Q: What does HSE06@PBE give for AgLiS [Cmcm] (+2% biaxial strain in the (010) plane)?
A: The computed E_g (direct) is 3.075 eV.

Task: estimate the PET-OMAD-S (machine-learned potential) result for orthorhombic Ga3AlAs4 (gallium aluminum arsenide) [Pmm2] (-2% (100) biaxial strain).
Answer: cell volume per atom 22 A^3/atom

Task: estimate the PBE result for NiCuSn2 [Pmma].
Answer: E_f -0.1 eV atom⁻¹

Q: What does MACE-MPA-0 (machine-learned potential) give for NaCl-type HfC (uniaxial [001] strain of -3%) (remark: without LO-TO splitting)?
A: The highest phonon wavenumber at q = 0 (without LO–TO splitting) is 477 cm⁻¹.

Q: What does PBE+D3(BJ) give for Sb4S3Te3 [C2/m]?
A: The cell volume per atom is 28 A^3/atom.

Q: What does PBEsol give for orthorhombic GeTiO4 [Cmmm] (remark: doubtful)?
A: The orientationally averaged electronic relative permittivity ε_r,∞ is 5.975.

Task: estimate the PBE result for monoclinic Fe-Ni-Zn-Al compound FeNi2ZnAl2 [Pm] (uniaxially strained by +2% along [001], zero transverse strain).
Answer: magnetization M 0.1 μB/atom

Task: estimate the PBE result for wurtzite AlN [P63mc] (uniaxial [11-20] strain of +2.4%).
Answer: computed band gap 3.9 eV
Experiment gives unstrained AlN (wurtzite, P63mc) a band gap of 6.2 eV (300 K, direct).

Q: What does Stillinger-Weber (force field) give for rhombohedral Cd4SSeTe2 [R3m]?
A: The bulk modulus is 48 GPa.

Task: estimate the PBEsol result for ScBa2NbO6 [P4/mmm] (+1.5% biaxial strain in the (001) plane).
Answer: E_strain 6.188 meV per atom and mean in-plane normal stress in the tension-positive convention 4.867 GPa

Task: estimate the PBE+D3(BJ) result for hexagonal NbMo3S8 (niobium molybdenum sulfide) [P-6m2] (uniaxial [0001] strain of -1.5%).
Answer: DOS near E_F (about ±0.4 eV) 0.190 states/eV per atom

Q: What does PET-MAD-S 1.6 (machine-learned potential) give for InGaPAs [R3m] (+2.4% biaxial strain in the (0001) plane, other dimensions held) (remark: without LO-TO splitting)?
A: The highest phonon wavenumber at q = 0 (without LO–TO splitting) is 309 cm⁻¹.

Q: What does EAM (force field) give for hexagonal Co-Ag compound Co3Ag [P-6m2]?
A: The lowest ω_opt(Γ) (< 0 if imaginary) is 70.25 cm⁻¹.

Task: estimate the PBEsol result for rhombohedral ScInAlGaO6 [R3] (-1.5% (0001) biaxial strain).
Answer: effective mass of electrons 0.35 mₑ

Q: What does LDA give for rhombohedral LiAlPI [R3m]?
A: The cell volume per atom is 24 A^3/atom.

Task: estimate the PBEsol result for orthorhombic MoFe2B4 (molybdenum iron boride) [Immm] (uniaxial [001] strain of -1.5%).
Answer: magnetization M 0.2 μB/atom

Q: What does r2SCAN give for tetragonal Pb5C3Ge2 [I-4m2] (P = 3 GPa)?
A: The DOS near E_F (about ±0.2 eV) is 0.297 states/eV per atom.

Q: What does LDA give for orthorhombic GeSiO4 [Cmmm] (+1.5% shear, axes [001] and [010]) (remark: without LO-TO splitting)?
A: The highest phonon wavenumber at q = 0 (without LO–TO splitting) is 894 cm⁻¹.

Task: estimate the r2SCAN result for monoclinic Ge3SiO8 [P2] (+1% (001) biaxial strain).
Answer: E_strain 2.572 meV per atom and mean in-plane normal stress in the tension-positive convention 5.002 GPa

Q: What does PBE give for MnAlO3 [P-1] (+2.4% biaxial strain in the (001) plane)?
A: The largest on-site spin moment is 3.564 Bohr magnetons, the E_strain is 11.72 meV per atom and the mean in-plane normal stress in the tension-positive convention is 8.223 GPa.

Task: estimate the PBEsol result for monoclinic MgCd2ZnSe4 (magnesium cadmium zinc selenide) [Cm].
Answer: effective mass of electrons 0.10 mₑ

Task: estimate the PBE+D3(BJ) result for tetragonal AgO4I [I-42m] ((001) in-plane biaxial strain of +1%, no out-of-plane cell relaxation).
Answer: computed band gap 0.2 eV
In experiments on unstrained AgO4I (I41/a), the band gap is 1.69 eV (direct).

Q: What does PBE give for Rh2O3(II)-type In2O3 (+0.5% (001) biaxial strain)?
A: The cell volume per atom is 13 A^3/atom.
Experimentally, unstrained In2O3 (R-3c) has a volume of 12.61 Å³/atom (diffraction).

Task: estimate the PBE result for cubic Fe-Ir-Pt compound FeIrPt2 [Fm-3m].
Answer: E_f 0.2 eV atom⁻¹

Q: What does HSE03 give for rutile TiO2 [P42/mnm] ((001) in-plane biaxial strain of +3.6%, no out-of-plane cell relaxation)?
A: The computed band gap is 3.0 eV.
In experiments on unstrained TiO2 (rutile, P42/mnm), the band gap is 3.0 eV.

Q: What does PBE+D3(BJ) give for monoclinic CuSO3 [P21/m]?
A: The E_f is -0.6 eV atom⁻¹.

Q: What does r2SCAN give for monoclinic NbCr2RuCN [Pm] (+2% (001) biaxial strain)?
A: The DOS near E_F (about ±0.4 eV) is 0.637 states/eV per atom.

Q: What does PBEsol give for orthorhombic CsAlSTe [Pmm2]?
A: The cell volume per atom is 35 A^3/atom.

Q: What does PBE give for monoclinic Sn3S2Se4 [C2/m] (remark: doubtful: it includes the strain energy of another functional's geometry)?
A: The E_f is -0.3 eV atom⁻¹.

Q: What does PBE give for monoclinic YScGaN3 (yttrium scandium gallium nitride) [C2/m]?
A: The E_f is -1.1 eV atom⁻¹.

Task: estimate the r2SCAN+D3(BJ) result for cubic K2SiF6 (uniaxial [001] strain of -1.6%).
Answer: effective mass of electrons 0.57 mₑ

Task: estimate the PBEsol result for tetragonal Ga2PAs [P-4m2] (at the lattice parameters of Al2PAs).
Answer: computed E_g (direct) 0.942 eV
When GaP0.5As0.5 (alloy, F-43m) is measured, the smallest direct gap is 2.04 eV (polycrystal, 1e+17 carriers per cm³, 300 K, electroreflectance).